compound & symmetry & lab value & method & remark & computed energy band gap [eV] \\
\hline
trigonal ErAlWO$_6$ & P312, no. 149 & - & DFT-HSE06 & 4f levels left out & 4.7 \\
rhombohedral YBr$_3$ & R$\bar{3}$, no. 148 & - & DD-r²SCANH with spin-orbit coupling & - & 6.2 \\
triclinic BaGa$_2$SiS$_6$ & P1, no. 1 & BaGa2SiS6 (alloy, R3): band gap 3.75 eV & DFT-HSE06 & - & 3.8 \\
orthorhombic Y$_3$Ag$_4$Si$_4$ & Immm, no. 71 & - & DFT-r2SCAN & - & 0.0 \\
monoclinic Li$_3$YBr$_6$ & C2/m, no. 12 & - & DFT-HSE06 & - & 5.2 \\
rhombohedral AgNbO$_3$ & R3c, no. 161 & AgNbO3 (Pbcm): band gap 2.8 eV (polycrystal, UV-vis absorption) & r²SCAN+rVV10 & - & 2.3 \\
AgAuF4 & I4/mcm & - & DD-r²SCANH with spin-orbit coupling & - & 3.2 \\
orthorhombic NaLi$_2$Br$_3$ & Cmc2$_1$, no. 36 & - & DD-RSH-CAM with spin-orbit coupling & - & 7.8 \\
triclinic K$_3$ReO$_2$(CN)$_4$ & P$\bar{1}$, no. 2 & - & r²SCAN+rVV10 & - & 2.8 \\
tetragonal CsPb$_2$Ta$_3$O$_{10}$ & P4/mmm, no. 123 & - & DFT-HSE06 & - & 3.2 \\
orthorhombic NaZr$_2$N$_3$ & Immm, no. 71 & - & DD-RSH-CAM with spin-orbit coupling & - & 1.9 \\
PbHg2F6 & Immm & - & DFT-HSE06 & - & 3.4 \\
CsSbO2 & C2/c & - & HSE06+D3 & - & 3.5 \\
rhombohedral Cs$_4$ZrTe$_3$Se & R3c, no. 161 & - & DFT-HSE06 & - & 3.2 \\
rhombohedral Ca$_2$AsI & R$\bar{3}$m, no. 166 & - & HSE06+D3 & - & 2.1 \\
tetragonal KN$_3$ & I4/mcm, no. 140 & - & DFT-r2SCAN & - & 4.7 \\
monoclinic Zn$_2$P$_2$S$_6$ & C2/m, no. 12 & optical gap 3.4 eV & r²SCAN+rVV10 & - & 2.5 \\
tetragonal RbLiCl$_2$ & P4/nmm, no. 129 & - & r²SCAN+rVV10 & - & 5.7 \\
PaUCo2 & P2221 & - & DFT-r2SCAN & - & 0.0 \\
monoclinic Na$_2$CdZnF$_6$ & P2$_1$/c, no. 14 & - & DFT-r2SCAN & - & 4.1 \\
hexagonal Sr$_3$Rh(CN)$_3$ & P6$_3$/m, no. 176 & - & DFT-HSE06 & - & 1.4 \\
tetragonal Rb$_2$UTiO$_6$ & P4mm, no. 99 & - & DFT-r2SCAN & - & 2.0 \\
tetragonal NaSrP & P4/nmm, no. 129 & - & DFT-HSE06 & - & 1.9 \\
Tl2Ba3I8 & Pnma & - & r²SCAN+rVV10 & - & 2.9 \\